Calculated properties

r²SCAN gives monoclinic Au2ThRb2Se4 (space group #12) a lattice constant a of 16.23 Å, a lattice constant b of 4.361 Å, a lattice constant c of 8.093 Å, a density of 6.876 g/cm³, a mean distance to the nearest neighbour of 2.818 Å and a β of the conventional cell of 110.3 °.
r²SCAN gives tetragonal Zr2N2O (space group #139) a lattice constant a of 4.014 Å, a lattice constant c of 11.06 Å, a density of 4.220 g/cm³, a mean distance to the nearest neighbour of 2.043 Å, a shortest distance from Zr to its first shell of neighbours of 1.964 Å and a longest distance from Zr to its first shell of neighbours of 2.161 Å.
r²SCAN predicts that cubic Cu5Sc (space group #216) has a lattice constant a of 6.814 Å, a density of 7.613 g/cm³ and a mean distance to the nearest neighbour of 2.539 Å.
r²SCAN+D3(BJ) gives triclinic H3BOF4 (space group #2) (at 6 GPa) a lattice constant a of 4.039 Å, a lattice constant b of 5.766 Å, a lattice constant c of 5.928 Å, a density of 2.631 g/cm³, a mean distance to the nearest neighbour of 1.213 Å and a shortest distance from F to its first shell of neighbours of 1.365 Å. Measurements on H3BOF4 (P-1) find a = 4.758, b = 6.047, c = 6.352 Å (on the paper's own axes).
r²SCAN+rVV10 gives ZrSeTe (space group C2/m) (-1.6% uniaxial strain along [100]) a lattice constant a of 14.28 Å, a lattice constant b of 3.904 Å, a lattice constant c of 6.724 Å, a density of 5.821 g/cm³, a mean distance to the nearest neighbour of 2.755 Å and a shortest distance from Se to its first shell of neighbours of 2.678 Å.
PBEsol predicts that orthorhombic AlSc2N3 (space group #71) has a lattice constant a of 3.059 Å, a lattice constant b of 4.413 Å, a lattice constant c of 9.147 Å, a density of 4.275 g/cm³, a mean distance to the nearest neighbour of 2.125 Å and a shortest distance from N to its first shell of neighbours of 2.093 Å.
r²SCAN predicts that orthorhombic NbTaN2 (space group #25) has a lattice constant a of 2.880 Å, a lattice constant b of 2.945 Å, a lattice constant c of 5.101 Å, a density of 11.58 g/cm³ and a mean distance to the nearest neighbour of 2.217 Å.
r²SCAN predicts that monoclinic Mo2YLaN6 (space group #6) (+2.4% uniaxial strain along [001]) has a lattice constant a of 5.660 Å, a lattice constant b of 3.742 Å, a lattice constant c of 8.139 Å, a density of 5.138 g/cm³, a mean distance to the nearest neighbour of 1.964 Å and a shortest distance from Y to its first shell of neighbours of 2.368 Å.
r²SCAN predicts that cubic AlZnSc2 (space group #225) has a lattice constant a of 6.716 Å, a density of 3.996 g/cm³ and a mean distance to the nearest neighbour of 2.908 Å.
r²SCAN predicts that Sn2Si3C4Ge (space group P3m1) (-0.5% uniaxial strain along [11-20]) has a lattice constant a of 3.418 Å, a lattice constant c of 14.34 Å, a density of 5.081 g/cm³, a mean distance to the nearest neighbour of 2.023 Å, a shortest distance from Ge to its first shell of neighbours of 2.259 Å and a longest distance from Ge to its first shell of neighbours of 2.365 Å.
r²SCAN+D3(BJ) predicts that trigonal VHfBr6 (space group #162) has a lattice constant a of 6.628 Å, a lattice constant c of 6.339 Å, a density of 4.881 g/cm³ and a mean distance to the nearest neighbour of 2.615 Å.
r²SCAN gives Ta3Pd2 (space group I4/mmm) (+1% biaxial strain in the (001) plane) a lattice constant a of 3.318 Å, a lattice constant c of 15.29 Å, a density of 14.91 g/cm³, a mean distance to the nearest neighbour of 2.754 Å, a shortest distance from Ta to its first shell of neighbours of 2.726 Å and a longest distance from Ta to its first shell of neighbours of 3.318 Å.